First-principles data

Sr₂CdSi₂O₇ (P-42₁m) | r²SCAN | energy of formation -2.92 eV per atom
Zr₂HS₃Br₃ (Cm) | G0W0 from r2SCAN | least direct gap by G0W0 from r2SCAN 2.64 eV | excess of the least direct gap over the band gap by G0W0 from r2SCAN 0.02 eV
CsLaCdTe₃ (Cmcm) | r2SCAN+rVV10 | energy of formation -1.37 eV per atom
Li₂NiAl₃ (P4/mmm) | GGA-PBE | net moment 0.00 μB per atom
Th₂Zn (I4/mcm) | r²SCAN | volume 26.9 Å³ per atom [experiment: volume 27.33 Å³/atom (diffraction)]
KNa₂BP₂ (C2/m) | a fit to the RPA's screening (on r2SCAN's bands) | inverse range of the screening 1.11 Å⁻¹
VS₃ (C2/m) | r²SCAN | net moment 0.13 μB per atom
tungsten oxytrichloride (Immm) | r²SCAN | electronic permittivity 4.79 | lowest optical vibration -96 cm⁻¹ | highest vibration at Γ, with the longitudinal shift 794 cm⁻¹ | largest principal refractive index 2.48 | largest principal Born charge of W 11.83 e
K2SbTe3 (P4/nmm), species: O2 | r2SCAN+rVV10 | energy given off on taking up O2 4.67 eV per molecule | mass that the first step takes up as O2 2.1 %
CAS2 (P-4) | r²SCAN | volume 13.9 Å³ per atom [experiment: CaAl2Si2O8 (P-1): volume 12.86 Å³/atom (diffraction)]
Sc₃RhC₄ (Immm) | r2SCAN+rVV10, from the Fermi surface | mean plasma frequency 3.53 eV
Li₂HfN₂ (P-3m1), temperature: 300, carriers: holes, doping: 19 | r²SCAN | mobility of holes at 300 K by AMSET along the second-best axis 136 cm²/(V s) | share of polar phonons in the pure crystal's scattering of holes at 300 K 93 % | mobility with 10¹⁹ holes per cm³ at 300 K by AMSET 87 cm²/(V s) | conductivity with 10¹⁹ holes per cm³ at 300 K by AMSET 140 S/cm | peak figure of merit with holes at 300 K for an assumed lattice 0.33 | holes' deformation potential 3.0 eV
cesium lead trifluoride (R3c) | r2SCAN+rVV10 | net moment 0.00 μB per atom
CdAs2O6 (P-31m) | r²SCAN | calculated Kane energy of the transition across the least direct gap 0.76 eV
LiY₃SiS₇ (P6₃) | r2SCAN+rVV10 | density 3.69 g/cm³ | cohesive energy 5.36 eV/atom
HfBi₂ (I4/mcm) | GGA-PBEsol | logarithmic mean energy of the phonons that couple 9.2 meV | product of λ and the phonons' mean square energy 29 meV²